Calculated properties

When Mg2SiO4 (Fd-3m) is calculated with SOGGA11, the volume per atom is 9.6 Å^3/atom. When Mg2SiO4 (Fd-3m) is measured, the volume is 9.36 Å³/atom (diffraction).

When rhombohedral In2Ga2Al3As7 (R3m, No. 160) is calculated with r2SCANh, the calculated lowest direct bandgap is 1.266 eV.

When orthorhombic Sr2CdP2 (Cmc21, No. 36) is calculated with PET-MAD-S 1.6 (machine-learned potential), the volume per atom is 27.0 Å^3/atom.

We ran PET-OMAD-S (machine-learned potential) on tetragonal ordered Sr0.25Ca0.75S (P4/mmm, No. 123) and found that its bulk modulus B_0 is 57 GPa.

When cubic Ba6HfO8 (Fm-3m, No. 225) (under 1 GPa pressure) is calculated with HSE, the calculated VBM–CBM gap is 3.86 eV.

When wurtzite indium nitride is calculated with LDA (remark: without LO-TO splitting), the highest phonon wavenumber at q = 0 (without LO–TO splitting) is 578 cm⁻¹. Experiment gives InN (F-43m) a highest zone-centre phonon of 457 cm⁻¹ (film, Raman scattering).

When monoclinic ZrMoS4 (Pm, No. 6) (under biaxial strain of +3% in the (001) plane, other dimensions fixed) is calculated with rVV10, the lowest ω_opt(Γ) (< 0 if imaginary) is 96.06 cm⁻¹.

We ran TPSS on monoclinic Pb6SSe5 (C2/m, No. 12) (remark: doubtful) and found that its electron effective mass is 0.13 m_0.